{"formula": "Pb3Sn2Se2Te3", "sg": "I4mm", "case": "-3% uniaxial strain along [110]", "xc": "PBE", "lattice constant a [Å]": 4.440, "lattice parameter c [Å]": 32.44, "crystallographic density D_x [g cm⁻³]": 7.275, "average nearest-neighbor distance [Å]": 3.015, "minimum first-shell distance around Sn [Å]": 3.026, "longest Sn–X distance (X = first-shell neighbor) [Å]": 3.444}
{"formula": "arsenic selenide", "case": "sheet", "xc": "revPBE+D3", "heat of formation [eV/atom]": -0.03}
{"formula": "Mo2NbTi", "sg": "C2/m", "xc": "PBE", "bulk elastic modulus [GPa]": 194}
{"formula": "PbCu2SrSe4", "sg": "Ama2", "xc": "PBE", "V/N [Å^3/atom]": 26.0}
{"formula": "La2MgSiO6", "sg": "P4/mmm", "xc": "PBEsol", "calculated lowest direct band-gap energy E_dir [eV]": 3.114}
{"formula": "HfCdMgGeO6", "sg": "R3", "xc": "PBE0@PBE", "calculated lowest direct band-gap energy E_dir [eV]": 5.470}
{"formula": "Sr2HfTiO6", "sg": "Amm2", "case": "+1.5% biaxial strain in the (001) plane", "xc": "PBEsol", "average electron effective mass [mₑ]": 2.89}
{"formula": "cubic potassium niobium oxide", "xc": "PBEsol", "crystallographic density D_x [g cm⁻³]": 4.719, "average nearest-neighbor distance [Å]": 2.158, "lattice constant a [Å]": 3.986, "average K-site bond length (3 nearest neighbors) [Å]": 2.819, "expt.": "density 4.634 g/cm³ (cubic perovskite, calculated from crystal structure), a = 4.015 Å (perovskite, 298 K, indexed as cubic)"}
{"formula": "TaTi", "sg": "R-3m", "xc": "EAM (force field)", "V/N [Å^3/atom]": 17.7}
{"formula": "SnHfSeS3", "case": "sheet", "xc": "HSE06", "calculated lowest direct band-gap energy E_dir [eV]": 0.989}
{"formula": "clinoenstatite-type magnesium metagermanate", "case": "at a pressure of 4.5 GPa", "xc": "TPSS", "calculated lowest direct band-gap energy E_dir [eV]": 2.702, "expt.": "MgGeO3 (Pbca) at ambient pressure: optical gap 5.68 eV (polycrystal, 295 K, diffuse reflectance)"}
{"formula": "AgRbCsAsCl6", "sg": "F-43m", "xc": "HSE06", "calculated lowest direct band-gap energy E_dir [eV]": 3.245}
{"formula": "LaNi2GaSi", "sg": "I4mm", "xc": "PBEsol", "calculated electronic band gap [eV]": 0.00}
{"formula": "W2SSe3", "sg": "C2/m", "case": "+3% [010]/[100] shear strain", "xc": "rev-vdW-DF2", "m_h* (harmonic average over directions) [mₑ]": 0.883, "strain energy E_s [meV atom⁻¹]": 1.029, "shear component of the stress tensor [GPa]": 0.537}
{"formula": "Ga3P2N", "sg": "Cc", "case": "-2.4% [010] uniaxial strain", "xc": "PBE", "lattice constant a [Å]": 6.389, "b-axis lattice constant [Å]": 10.76, "lattice parameter c [Å]": 6.342, "crystallographic density D_x [g cm⁻³]": 4.609, "average nearest-neighbor distance [Å]": 2.114, "minimum first-shell distance around P [Å]": 2.334}
{"formula": "ZrAl2CaO6", "sg": "R32", "case": "at a pressure of 1.5 GPa", "xc": "HSE06@PBE", "calculated electronic band gap [eV]": 5.71}
{"formula": "BiSb3SeTe5", "sg": "Cm", "case": "biaxial ε_∥ = -2.4%, (100) plane", "xc": "HSE06@PBE", "calculated electronic band gap [eV]": 0.15}
{"formula": "Sn3HfSe8", "case": "sheet, under an in-plane biaxial strain of +2%", "xc": "PBEsol", "VBM depth below vacuum [eV]": 5.96}
{"formula": "wurtzite ZnTe", "sg": "P63mc", "xc": "AM05", "total energy per atom referenced to the zinc-blende (B3) structure [meV atom⁻¹]": 5.79}
{"formula": "AlB5N6", "sg": "P31m", "xc": "PBE", "lattice constant a [Å]": 4.613, "lattice parameter c [Å]": 4.325, "crystallographic density D_x [g cm⁻³]": 3.439, "average nearest-neighbor distance [Å]": 1.595}
{"formula": "V5HfN6", "sg": "P-6m2", "xc": "PET-OMat-S (machine-learned potential)", "remark": "without LO-TO splitting", "ω_max(Γ) [cm^-1]": 683}
{"formula": "MgSr2B2O6", "sg": "C2/m", "xc": "WC", "V/N [Å^3/atom]": 11.3, "expt.": "volume 11.35 Å³/atom (113 K, diffraction)"}
{"formula": "cubic perovskite strontium stannate", "case": "at a pressure of 7.5 GPa", "xc": "PBE", "lattice constant a [Å]": 4.048, "crystallographic density D_x [g cm⁻³]": 6.368, "average nearest-neighbor distance [Å]": 2.192, "average Sn-site bond length (6 nearest neighbors) [Å]": 2.024, "expt.": "SrSnO3 (perovskite, Pnma) at ambient pressure: density 6.434 g/cm³ (from unit-cell volume)"}
{"formula": "FeB-type HfSi", "sg": "Pnma", "case": "+0.5% uniaxial strain along [100]", "xc": "SevenNet-0 (machine-learned potential)", "V/N [Å^3/atom]": 17.2, "expt.": "unstrained HfSi (Pnma): volume 16.97 Å³/atom (diffraction)"}
{"formula": "Ni2Co2RuSi10", "sg": "R-3m", "case": "biaxial ε_∥ = -1%, (0001) plane", "xc": "PBE", "(0001) out-of-plane strain [%]": 0.597}
{"formula": "PbZn2GeO6", "sg": "R3", "case": "in the unit cell of Zn2SnGeO6", "xc": "HSE06", "calculated lowest direct band-gap energy E_dir [eV]": 2.177}
{"formula": "zinc blende cadmium sulphide", "xc": "r2SCAN", "average electron effective mass [mₑ]": 0.15, "expt.": "CdS (P63mc): electron mass 0.2 m_e (300 K)"}
{"formula": "Cs5Cl3Br2", "sg": "Cmmm", "case": "uniaxial [010] strain of +2%, laterally clamped", "xc": "vdW-DF-cx", "strain energy E_s [meV atom⁻¹]": 1.457, "longitudinal stress in uniaxial tension (+) or compression (−) [GPa]": 0.636}
{"formula": "InCuGa2O4", "sg": "P-6m2", "case": "+3.38% shear strain between [0001] and [11-20]", "xc": "r2SCAN", "remark": "doubtful: so small a gap may close between the k-points", "calculated electronic band gap [eV]": 0.06}
{"formula": "Hf5C2N3", "sg": "R-3m", "xc": "PBE", "heat of formation [eV/atom]": -1.49}
{"formula": "matlockite PbFCl", "case": "biaxial ε_∥ = -2.25%, (001) plane", "xc": "PBEsol", "remark": "without LO-TO splitting", "ω_max(Γ) [cm^-1]": 291}
{"formula": "GaIn3N4", "sg": "Cm", "case": "(001) in-plane biaxial strain of +2.4%, no out-of-plane cell relaxation", "xc": "PBE", "strain energy E_s [meV atom⁻¹]": 15.11, "average of the two in-plane principal stresses (tension taken as positive) [GPa]": 6.409}